Simulation summary

With PET-MAD-S 1.6 (machine-learned potential), we obtain for Pt3La3Sb4 [I-43d] a volume of 25.2 Å³/atom. Calculations on AlCr4N3 [P63/mmc] (at the lattice parameters of Ti4AlN3) with PBEsol yield a net moment of 1.03 μB/atom. Calculations on Sn3GeO4 [C2/m] (P = 1.5 GPa) with rev-vdW-DF2 yield a hole mass (harmonic mean over directions) of 1.443 m_e. With PET-MAD-S 1.6 (machine-learned potential), we obtain for Li2PdAl [F-43m] a volume of 14.1 Å³/atom. When it is measured, the volume is 13.72 Å³/atom (diffraction). With PBEsol, we obtain for CuSr2TeO6 [I4/m] an elastic constant C44 of 40.02 GPa, a largest spin moment on one atom of 0.601 μB, a Poisson's ratio (Hill average) of 0.328, a longitudinal speed of sound in a polycrystal of 5.582 km/s, a transverse speed of sound in a polycrystal of 2.824 km/s and an elastic Debye temperature of 406.5 K. In the lab, CuSr2TeO6 (I4/m) shows an ordered moment of 0.69 μB (tetragonal double perovskite, powder, for Cu, 1.5 K, neutron diffraction) and a Debye temperature of 381 K (polycrystal, calorimetric, T^3 term of the heat capacity below 10 K). Calculations on Co3Ru3MoTi [Pm] with PBE yield a mean distance from the Ti site to its 12 nearest neighbours of 2.643 Å. With LDA, we obtain for ZrHf3O8 [P-4m2] a volume of 10.6 Å³/atom. With rev-vdW-DF2, we obtain for Pt2VS3Se3 [P3m1] (at the lattice parameters of SnPt2S3Se3) a net moment of 0.13 μB/atom. Calculations on W3NbS8 [Pmm2] (+1% biaxial (010) strain at constant perpendicular cell length) with PBE+D3(BJ) yield an energy relative to the unstrained cell of 2.921 meV/atom and a mean in-plane stress, positive in tension of 2.742 GPa. With PBE, we obtain for Al3InP2As2 [Pm] ((001) biaxial strain, ε = +1.6%) (remark: doubtful) a mean electron mass of 0.16 m_e. Calculations on MnPt2Co2Fe5 [P4/mmm] with PET-OMat-S (machine-learned potential) yield a lowest optical phonon at the zone centre (negative if imaginary) of 51.39 cm⁻¹. Calculations on NiPtFe2 [Pmm2] (-1.5% biaxial (010) strain at constant perpendicular cell length) with PBEsol yield a calculated band gap of 0.00 eV. Calculations on AuPt [Pm-3m] with PW91 (remark: doubtful: it includes the strain energy of another functional's geometry) yield an energy relative to the CuPt type structure of 90.46 meV/atom. Calculations on ZnMgO2 [P3m1] (uniaxial strain ∥ [0001]: -0.8%) with rigid-ion Morse (force field) yield a volume of 11.8 Å³/atom. Calculations on InSc7N8 [R-3m] (+3.38% shear deformation between [0001] and [1-100]) with PBE yield a mean distance to the nearest neighbour of 2.230 Å, a shortest distance from In to its first shell of neighbours of 2.253 Å and a longest distance from In to its first shell of neighbours of 2.363 Å. With SevenNet-0 (machine-learned potential), we obtain for CoSi [F-43m] an energy of formation of 0.31 eV/atom. Experimentally, CoSi (P213) has a formation enthalpy of -100 kJ/mol (298 K).